Simulation summary

[RPBE] Al2SiO5 (space group C2/c, no. 15): computed smallest direct gap = 5.823 eV; vs lab value: Al2SiO5 (Pnma): band gap 9.1 eV (single crystal, XPS valence edge plus core-level electron energy loss onset)
[PBEsol0] ordered Cs0.5Li0.5PbCl3 (space group P4/mmm, no. 123), at 3 gigapascals: computed smallest direct gap = 3.565 eV